crystal & space group & system & theory & remark & result & measured \\
\hline
3C-SiC (F-43m) with In on 3.12% of the C sites (1.5×10²¹ cm⁻³) & - & periodic array of neutral dopants, at the undoped r2SCAN lattice, no spin-orbit coupling & LAK on r2SCAN geometries & not checked against measurements & calculated mean energy of the second-lowest minority-spin impurity band in the gap (above the valence band edge) 2.05 eV; calculated bottom of the second-lowest minority-spin impurity band in the gap (above the valence band edge) 1.94 eV; calculated top of the second-lowest minority-spin impurity band in the gap (above the valence band edge) 2.28 eV; filling of the second-lowest minority-spin impurity band in the gap 51 %; share on In of the second-lowest minority-spin impurity band in the gap 31 %; contribution of the neighbors of In to the second-lowest minority-spin impurity band in the gap 26 % & - \\
t-ZrO$_{2}$ & - & Zr-site Al (Al$_{\mathrm{Zr}}$) & r²SCAN & a lower state may be missing & number of unpaired spins in charge state +3 0.0 & - \\
bare Ru(0001) surface & - & reaction HfCp(NMe2)3 → C11H22HfN3* + H* (by C-H scission; HfCp(NMe2)3 = (cyclopentadienyl)tris(dimethylamido)hafnium) at a full inhibitor layer of butylphosphonic acid (bound by BuPO3H2 → PC4H10O3* + ½ H2; 5.7 per nm²), less one molecule per cell,, in-plane cell area 1.57 nm² & optB88-vdW//r2SCAN+rVV10 & not checked against measurements; from a constrained structure, not a true saddle; the reference layer relaxed to a lower form & apparent barrier (transition state vs. separated reactants) 4.54 eV; ΔE‡ (from the adsorbed state) 5.40 eV; ΔE$_{TS}$, inhibited minus uninhibited surface, each at its best site 6.71 eV & - \\
an isolated pair of neutral Li and K atoms & - & lowest electronic state found, positive if the K end is positive & scalar-relativistic r2SCAN & - & electric dipole moment μ(r = 0.05 Å) 1.11 D; electric dipole moment μ(r = 0.07 Å) 1.74 D; electric dipole moment μ(r = 0.1 Å) 1.75 D; electric dipole moment μ(r = 0.125 Å) 1.74 D; electric dipole moment μ(r = 0.15 Å) 1.60 D; electric dipole moment μ(r = 0.2 Å) 1.50 D & - \\
reaction MoCp2* → Mo(Cp)* + (Cp)* on Mo/N-terminated β-Mo2N(001) & - & - & RPBE//rev-vdW-DF2 & - & reaction barrier measured from the adsorbed reactant 0.58 eV & - \\
substitutional F at the O site in a-InGaZnO with In:Ga:Zn = 1:2:1 & - & relative to half a molecule each of F$_{2}$ and O$_{2}$, electron chemical potential at the CBM, O site originally bonded to Ga at 1.82, 1.85 and 2.09 Å & DD-PBE0 & a learned potential made the glass; not checked against measurements; one site in one model; the ion has left its site, so it's more like an interstitial near a neutral vacancy & formation energy in charge state -1 -0.55 eV & - \\
Cu$_{2}$O(100) representing native copper oxide (bridging OH density 5.6 nm⁻²) versus a-SiO$_{2}$ (OH density 4.1 nm⁻²) & - & initial uptake of dichlorobis(cyclopentadienyl)hafnium with no inhibitor, precursor partial pressure 10 Pa & transition-state theory on optB88-vdW//r2SCAN+rVV10 (no better than guessing on published processes) & r2SCAN+rVV10 missed its lab check on sticking probabilities; first steps on ideal surfaces, not a film's selectivity; one patch of a glass that a learned potential made; the reference surface relaxed to a lower form; the slab has a lower form; this approach missed its lab check on selectivity; uptake on SiO2 may be too low & lg of the uptake rate on surface-oxidised Cu relative to that on SiO$_{2}$, at 250 °C 1.9; lg of the uptake rate on surface-oxidised Cu relative to that on SiO$_{2}$, at 350 °C 2.1 & - \\
amorphous InGaZnO_x (In/Ga/Zn molar ratio 4/1/1) & - & O atom (bonded to 2 In and 1 Zn; 3.66 Å from the defect) at interstitial H (charge -1; as a hydroxyl; nearest metals Ga at 2.4 Å, In at 2.6 Å, In at 2.7 Å, In at 2.8 Å and In at 3.2 Å) & r²SCAN & not checked against measurements; a learned potential made the glass; metals trap two of the electrons, and in HSE06 such forms are almost never as stable as charge +1; includes a lasting rearrangement of the glass; without the cell's charged background, about 0.2 eV higher per unit of positive charge; with the core hole its sign may differ & initial-state O 1s binding energy relative to the average for oxygen in the defect-free film -0.55 eV; initial-state chemical shift of the O 1s XPS binding energy from the same atom's defect-free value 0.04 eV & - \\
hexafluoroacetylacetone (enol) adsorbed on β-Si3N4(0001) with 6.0 F and 6.0 NH per nm² & - & coverage 0.67 per nm², intact & r2SCAN+rVV10 & - & adsorption-induced deformation energy of the surface 0.01 eV; adsorbate contribution to the deformation energy 0.06 eV; interaction energy between the deformed adsorbate and the deformed surface -0.71 eV; change in nonlocal dispersion energy on adsorption -0.41 eV & - \\
otherwise H-covered Si(001) with a (2×1) reconstruction & - & reaction SiH4(g) → SiH3* + H* (dissociative adsorption; SiH3 goes to the Ge atom and H to the Si atom) at the two atoms of one dimer (bare Si and bare Ge), in-plane supercell area 2.36 nm² & transition-state theory on r2SCAN+rVV10 & this method missed its lab check on barriers & log10 of the rate coefficient in s⁻¹ for crossing the barrier out of the adsorbed state at 800 °C 10.9 & - \\
atomic O adsorbed on Ir(111) precovered with 1.9 (EtCp) per nm² & - & 1.61 nm² cell & rev-vdW-DF2 & - & shortest interfacial O–Ir bond, adsorbate O to surface Ir 2.07 angstrom & - \\
HF on C(100)-(2×1):H with one H per dimer carbon & - & molecularly adsorbed at 0.99 per nm² & CCSD(T)-corrected RPA+rSE//r2SCAN+rVV10 & not checked against measurements & adsorption energy, negative when adsorption is favourable -0.07 eV & - \\
unsupported 6-cation-layer Hf$_{0.5}$Zr$_{0.5}$O$_{2}$ (001) slab cleaved from the monoclinic P21/c phase & - & alternating planes of hafnium and zirconium, subjected to a biaxial strain of +1.5%, pristine surfaces & r2SCAN+rVV10 & not checked against measurements; the k-mesh can miss a band edge & ionization potential (IP) at the face with the higher vacuum level 7.19 eV; ionisation energy I measured to the lower of the slab's two vacuum levels 7.11 eV; E$_{EA}$ on the high-vacuum-level side of the film 3.30 eV; electron affinity E$_{ea}$ of the termination with the lower vacuum energy 3.22 eV; calculated VBM–CBM gap (counting any surface states) 3.9 eV & - \\
1T-SnS$_{2}$ monolayer, free-standing, with adjacent upper-face and lower-face S vacancies at minimum separation and one W atom & - & adatom at its adsorption site, supercell with 46 sheet atoms & HSE06+rVV10 on r2SCAN+rVV10 geometries & - & energy of the highest occupied state referenced to the atom-side vacuum level -6.16 eV; E$_{LUMO}$ vs. vacuum level on the side with the atom -4.93 eV & - \\
gas-phase dissociative ionization e⁻ + AlH(tBu) → Al(tBu)⁺ + H + 2 e⁻ & - & - & CCSD(T)//ωB97X-D3(BJ) & not checked against measurements & 0 K thermochemical threshold energy 9.08 eV & - \\
Pca2₁ Hf$_{0.5}$Zr$_{0.5}$O$_{2}$ with 12.5% La on cation sites, compensated by vacancies on 3.12% of O sites & - & unstressed, one Hf$_{14}$Zr$_{14}$La$_{4}$O$_{62}$ special quasi-random structure, single-domain, long axis labelled 1, positive 3 along the polarization relative to the fluorite parent phase & r2SCAN+rVV10 & not checked against measurements & piezo coefficient d31 -5.0 pm/V; piezo coefficient d32 -5.4 pm/V; piezo coefficient d15 2.5 pm/V; piezo coefficient d24 7.9 pm/V & - \\
bare, unpassivated (110) NiAl & - & N atom (bonded to 2 C and Ti, and to Al of the surface; one of 2 alike) of intact adsorbed Ti(NMe2)4, 1.08 nm⁻² coverage & PBEsol ΔSCF on r2SCAN+rVV10 geometries & its lab check passed, but had no case like this & BE(N 1s) relative to the Fermi edge with single-line experimental calibration 398.40 eV & - \\
H_i in amorphous InGaZnO$_{4}$ generated with a cooling rate of 3 K/ps & - & E$_{F}$ = E$_{C}$, 32 sampled sites capable of trapping electrons & HISS & a learned potential made the glass & proportion of sites with equilibrium charge state +1 100 % & - \\
Zr$_{4}$Al$_{3}$ & P6/mmm & - & r²SCAN & - & a-axis length 5.4431 angstrom; length of lattice vector c 5.382 angstrom & a = 5.43, c = 5.39 Å \\
amorphous HfO2 with 6.7 OH per nm² & - & reaction Hf(NEtMe)4 → HfC12H32N4(H)* (in which the surface's O-H bond parts, with what it took from the surface in brackets; Hf(NEtMe)4 = tetrakis(ethylmethylamido)hafnium) at a full inhibitor layer of aniline (bound by aniline + OH* → C6H6N* + H2O; 4.2 per nm²), less one molecule per cell,, 1.19 nm² cell, gas at 10 Pa & transition-state theory on optB88-vdW//r2SCAN+rVV10 & not checked against measurements; crowded by its periodic images; one patch of a glass that a learned potential made; the product can fall back, so it assumes a further step that takes 1 s; with estimated vibrations & log10(r$_{net}$ / s⁻¹) per site at 150 °C, competing reactions neglected -2.2; log10(r$_{net}$ / s⁻¹) per site at 250 °C, competing reactions neglected -5.6; log10(r$_{net}$ / s⁻¹) per site at 350 °C, competing reactions neglected -8.0 & - \\
monoclinic Ga$_{2}$O$_{3}$ & - & interstitial O (O$_{\mathrm{i}}$), charge +1, spin 1/2, about C1 symmetry, nucleus: O with 1 O at 1.31 Å and 2 Ga at 2.05 to 2.06 Å, part of the defect, 1.31 Å from the atom with the most spin & r2SCAN on HSE06 geometries & in a test radical the isotropic part was over 25% off the all-electron value & ¹⁷O hyperfine coupling (A$_{xx}$ + A$_{yy}$ + A$_{zz}$)/3 -59.0 MHz; anisotropic part b of the ¹⁷O hyperfine interaction (A∥ = a$_{iso}$ + 2b) -72.4 MHz & - \\
interstitial H near the interface of SiO2 on the polar faces of 4H-SiC (model 3) & - & 5.0 Å into the 4H-SiC from interface 1, the Si face, (0001), of 4H-SiC against SiO2, bonded to 1 C + 1 Si at charge +1, bonded to 4 Si at charge -1, Fermi level at the VBM of 4H-SiC, against H2 molecules & HISS & one site in one model; not checked against measurements & defect formation energy in charge state +1 0.22 eV; defect formation energy in charge state 0 3.18 eV & - \\
the gas-phase ion-pair formation e⁻ + PH(tBu) → P(tBu)⁺ (rearranged) + H⁻ + e⁻ & - & - & ωB97M-V//ωB97X-D3(BJ) & not checked against measurements & 0 K thermochemical threshold energy 9.49 eV & - \\
displacement of 2 H$_{2}$O from aqueous [Ga(H$_{2}$O)$_{6}$]³⁺ by one C$_{3}$H$_{6}$NO$_{3}$⁻ anion to form [Ga(C$_{3}$H$_{6}$NO$_{3}$)(H$_{2}$O)$_{4}$]²⁺ & - & ligand, in any protonation state: L-serinate & ωB97M-V/SMD//B3LYP-D4 with no outer waters & this method missed its lab check; the method's mean absolute error on like measurements is 8.1 log units & common logarithm of the equilibrium binding constant at 25 °C 22.1; standard free energy of reaction (ΔG°_r, 25 °C) -126.3 kJ/mol & - \\